At the optPBE-vdW level, ZrRuNiZn (Pmmm, #47) shows a volume per atom of 15.0 A^3/atom.
At the PET-MAD-S 1.6 (machine-learned potential) level, LiAuSi2 (P-6m2, #187) (remark: doubtful: the cell is unstable against strain in DFT) shows an elastic modulus C11 of 14.80 GPa, an elastic modulus C12 of 9.17 GPa, an elastic modulus C13 of 4.29 GPa, an elastic modulus C33 of 307.6 GPa and an elastic modulus C44 of -70.36 GPa.
At the DFT-r2SCAN level, CdZn2Te3 (Cmc21, #36) (remark: without LO-TO splitting) shows an ω_max(Γ) of 188 cm-1.
At the DFT-PBEsol level, Hf3ZrCN3 (Immm, #71) shows a volume per atom of 11.7 A^3/atom.
According to DFT-r2SCAN, MgZnCd2S3Se (Cm, #8) has a volume per atom of 24.0 A^3/atom.
According to DFT (LDA), In2GaAlSb3As (P1) (+1% biaxial strain in the (001) plane) has a strain-induced change in total energy of 1.426 meV/atom and an average of the two in-plane principal stresses (tension taken as positive) of 0.768 GPa.
At the PET-OMAD-S+D3(BJ) (machine-learned potential) level, BiSbS2Te (P2/m, #10) shows a Voigt–Reuss–Hill shear modulus of 22.59 GPa, a Young's modulus (Voigt–Reuss–Hill average) of 58.14 GPa, a highest Gamma-point phonon wavenumber of the calculated cell of 258.0 cm-1 and a Voigt-Reuss-Hill Poisson ratio ν_VRH of 0.287.
At the DFT-r2SCAN level, BeCN2 (I-4m2, #119) ((001) plane strained biaxially by +1.5%) shows a strain-induced change in total energy of 2.153 meV/atom and an average of the two in-plane principal stresses (tension taken as positive) of 2.768 GPa.
At the DFT-HSE06 level, TiMoSi4 (F222, #22) shows an electronic density of states near the Fermi level (within about 0.2 eV) of 0.198 states/eV per atom.
According to LAK, Sr2HgO2Cl2 (C2/m) (+0.5% biaxial strain in the (001) plane) has a computed E_g^dir of 4.435 eV.
At the DFT-HSE06 level, GaAl3N4 (Amm2, #38) ((001) plane strained biaxially by -1%) shows a computed E_g^dir of 4.538 eV. As measured, Al0.75Ga0.25N (alloy, wurtzite, P63mc) has a band gap of 5.25 eV (film, 300 K, deep-UV photoluminescence).
At the mBEEF level, CuHg2AlTe4 (I-4, #82) (remark: doubtful: it includes the strain energy of another functional's geometry) shows a ΔH_f of -0.36 eV/atom.
According to DFT-r2SCAN, Li5YO4 (C2/m, #12) has a ΔH_f of -2.27 eV/atom.
At the DFT (LDA) level, silver tetracyanoborate (P-43m, #215) (+1.5% uniaxial strain parallel to [111]) shows a computed E_g^dir of 4.285 eV.
At the DFT-r2SCAN level, Mg4Ta2O9 (P63/m, #176) shows a calculated density of 6.027 g/cc, a nearest-neighbor distance averaged over all atoms of 1.936 Å, a unit-cell edge length a of 5.222 Å, a length of lattice vector c of 14.07 Å and a mean distance between the Mg site and its first-shell neighbors of 2.348 Å.
According to SevenNet-l3i5 (machine-learned potential), BeZn3Te4 (P-43m, #215) has a volume per atom of 28.0 A^3/atom.